YVO4 (space group I4_1/amd)
functional: GW (G₀W₀@r2SCAN)
computed band gap: 5.11 eV
lab value: band gap = 3.8 eV (zircon, single crystal, optical absorption and reflectance)

MgZn2S3 (space group Imm2)
functional: DFT (PBEsol)
computed band gap: 2.43 eV

Sr4Bi2O (space group I4/mmm), same cell size and shape as Ca4Bi2O
functional: hybrid DFT (HSE06)
computed band gap: 1.11 eV

Hg3ZnTe4 (space group Amm2), at 2 GPa
functional: HISS
computed band gap: 0.84 eV